First-principles data

L12 Ni3Ge, biaxially strained by -3% in the (111) plane by LDA -> cell volume per atom 10.2 Å³ per atom
Fe7Pd (Im-3m) by HSE06 -> cell volume per atom 12.7 Å³ per atom
zinc-blende mercury telluride, uniaxially strained by +2% along [111] by rev-vdW-DF2 -> cell volume per atom 37.4 Å³ per atom [expt.: unstrained HgTe (F-43m): volume = 33.85 Å³/atom (diffraction)]
Al2 As1 Sb1 (P-4m2, #115) by SCAN+rVV10 -> cell volume per atom 25.8 Å³ per atom